K2Li2MoO4 [C2/m] was studied in hybrid DFT (HSE06), where its largest atomic spin magnetic moment equals 1.268 μB.

Within DFT (r2SCAN), LaCmBr3Cl3 [P-6] (uniaxial strain ∥ [11-20]: -1.5%) is found to have a largest atomic spin magnetic moment of 6.538 μB.

CuS2O7 [P-1] (at 9 GPa) was studied in hybrid DFT (HSE06), where its largest atomic spin magnetic moment equals 0.816 μB.

Within N12-SX, Ti2V3N5 [P-6m2] is found to have a largest atomic spin magnetic moment of 0.701 μB.

CdTiVO4 [Cm] was studied in hybrid DFT (HSE06), where its largest atomic spin magnetic moment equals 2.349 μB.

Zr4CrN5 [R-3m] was studied in hybrid DFT (HSE06), where its largest atomic spin magnetic moment equals 2.673 μB.

As measured, LaFeO3 (Pnma) has an ordered moment of 4.4 μB (for Fe, 110 K, neutron powder diffraction). lanthanum ferrite [P4mm] was studied in rev-vdW-DF2, where its largest atomic spin magnetic moment equals 3.429 μB and its 50th-percentile optical transition energy equals 1.400 eV.

Sr2CrNbO6 [C2/m] (alternating spin-up and spin-down (001) planes) was studied in DFT (r2SCAN), where its largest atomic spin magnetic moment equals 2.709 μB.

Within optB88-vdW, MnGe2SSe2 [Imm2] is found to have a largest atomic spin magnetic moment of 4.238 μB.

As measured, Pu2O3 (P-3m1) has an ordered moment of 0.6 μB (powder, for Pu, neutron diffraction below the Neel temperature of 19 K). A-type plutonium sesquioxide was studied in r2SCAN+SOC, where its largest atomic spin magnetic moment equals 4.807 μB and its largest single-atom μ_orb (magnitude) equals 1.556 μB.

Li14Mn2O9 [P-3] (+1% (0001) biaxial strain) was studied in PBEsol+U, where its largest atomic spin magnetic moment equals 4.463 μB.

Sr3HfFeRuO9 [P3m1] was studied in hybrid DFT (HSE06), where its largest atomic spin magnetic moment equals 1.989 μB.